YScZn6 [P4/mmm] | revTPSS | electronic DOS in a window of about ±0.2 eV centered on the Fermi energy 0.302 states/eV per atom
TaGaP [P4/nmm] | HSE06 | electronic DOS in a window of about ±0.2 eV centered on the Fermi energy 0.300 states/eV per atom
HfNb2VC4 [I4/mmm] | PBEsol | compression modulus 297 GPa
Sr3ZnN2O [P4/mmm] | MACE-MPA-0+D3(BJ) (machine-learned potential) | C44 23.91 GPa | Voigt-Reuss-Hill Poisson ratio ν_VRH 0.282 | vL (polycrystal) 4.981 km s⁻¹ | polycrystalline transverse sound velocity 2.745 km s⁻¹ | Debye temperature (elastic) 347.3 K
BS [R3m] | rev-vdW-DF2 | computed energy band gap 1.9 eV [experimental value: BS (rhombohedral layered r-BS, R-3m): band gap = 3.1 eV (powder, 300 K, UV-visible absorption spectroscopy)]
rhombohedral Sb2Te3, [11-20]–[0001] shear strain: +2.4% | LDA (remark: without LO-TO splitting) | highest phonon wavenumber at q = 0 (without LO–TO splitting) 168 1/cm [experimental value: unstrained Sb2Te3 (rhombohedral, R-3m): highest zone-centre phonon = 165 cm⁻¹ (Raman spectroscopy)]
ordered Rb0.75K0.25I [Cmmm], (001)-plane biaxial strain: -3%, cell clamped out of plane | HSE06 | computed energy band gap 5.0 eV
IrBiTe [P213] | r²SCAN | ΔHf -0.3 eV/atom